LDA predicts that the (100) face of YVAs4 in Pmn2_1 (d_slab = 3.5 Å) has a calculated Eg of 0.00 eV. r²SCAN gives AgCuAl2 in P-6m2 a density of states within about 0.4 eV of the Fermi energy of 0.233 states/eV per atom. HSE06@PBE predicts that the (001) face of rutile MgF2 (d_slab = 7.5 Å) has a calculated smallest direct gap of 8.161 eV. As measured, bulk MgF2 (P42/mnm) has a band gap of 12.0 eV. PBEsol gives a neutral Sb-on-Ga antisite (next to 4 As) in Ga3AlAs3Sb in Pm (32-atom cell) a mean outward relaxation of the nearest neighbours around the defect of 0.240 Å and a displacement d_max of the most displaced host atom of 0.364 Å. PBE gives the (100) face of IrNiGe2 in Pmn2_1 (d_slab = 5.4 Å) an average nearest-neighbour interatomic distance of 2.405 Å, a z_max − z_min of the slab's atomic positions of 3.578 Å and a minimum interatomic distance of 2.365 Å. PBEsol gives AuScO2 in R-3m a lattice parameter along the a axis of 3.221 Å and a cell length c of 18.16 Å. LDA gives I substituting for Te (I(Te)) in C2As2Te in P-3m1 (1/7 substitution) (remark: doubtful: it includes the strain energy of another functional's geometry) a ΔE_sub of 0.41 eV. PBEsol predicts that the (001) face of eta-AuSn4 in Ccce (d_slab = 6.7 Å) has an E_vac − EF of 4.01 eV. PBE gives the (001) face of MnP-type RhGe (d_slab = 16.1 Å) an E_vac − EF of 4.54 eV. r²SCAN predicts that ZnPb in P4/mmm (remark: doubtful: it includes the strain energy of another functional's geometry) has an enthalpy of mixing ΔH_mix with respect to pure Fm-3m lead and Fm-3m zinc of 216.2 meV/atom. LDA predicts that the (11-20) surface of GaScN2 in R3m (8.3 Å film) has an ionization energy of 4.33 eV. r2SCAN+rVV10 gives gaspéite (NiCO3) a calculated widest band gap in the vicinity of the Fermi level of 2.988 eV and a calculated energy of the lowest unoccupied state relative to the highest occupied state of 2.988 eV. HSE06 predicts that sulvanite Cu3VS4 in P-43m has a calculated Eg of 2.04 eV. When it is measured, the band gap is 1.3 eV (infrared absorption edge). PBE+D3(BJ) gives a freestanding sheet of HfTe2 in P-3m1 (thickness of 3 layers) a density of states within about 0.2 eV of the Fermi energy of 0.284 states/eV per atom. PBEsol gives a neutral Sr interstitial in SrAl4O7 in C2/c (24-atom cell, from the pure elements) a defect formation energy of 2.03 eV. HSE06@PBE predicts that Sb substituting for P (Sb(P)) in Na3PSe4 in P-42_1c (1/4 substitution) has a calculated widest band gap in the vicinity of the Fermi level of 1.838 eV and a calculated energy of the lowest unoccupied state relative to the highest occupied state of 1.838 eV. PBE predicts that the (001) face of ullmannite-type PdSbS (d_slab = 9.4 Å) has an E_surf of 0.42 J m⁻². HSE06 gives a neutral Cd-on-Zn antisite defect (Cd(Zn)) in Cd2MgZnS3Te in Pm (simulation box of 32 atoms) a calculated widest band gap in the vicinity of the Fermi level of 1.990 eV and a calculated energy of the lowest unoccupied state relative to the highest occupied state of 1.990 eV. WC gives InAlBAs3 in P3m1 a calculated Eg of 0.00 eV. PBEsol predicts that the (100) surface of CaCoNiAs2 in I-4m2 (8.0 Å film) has a density of states within about 0.2 eV of the Fermi energy of 0.659 states/eV per atom and a spin polarization P close to the Fermi level of -3.01 %. r²SCAN gives Y3Lu2AlO9 in P31m a volume per atom of 13.0 Å^3/atom. PBE predicts that In3Al2GaN6 in Cm has a conduction-band effective mass of 0.14 m_e. vdW-DF-C09 gives a neutral Ti vacancy defect (Vac(Ti)) in CrTiS4 in Cmmm (simulation box of 24 atoms) a density of states within about 0.4 eV of the Fermi energy of 0.607 states/eV per atom, a spin polarization P close to the Fermi level of 40.14 %, a total spin moment per cell of 5.517 Bohr magnetons and a largest atomic spin magnetic moment of 2.030 Bohr magnetons. PBE gives a (111)-oriented slab of Co (approx. thickness 14 Å, Pt instead of the outermost Co) an E_vac − EF of 5.27 eV.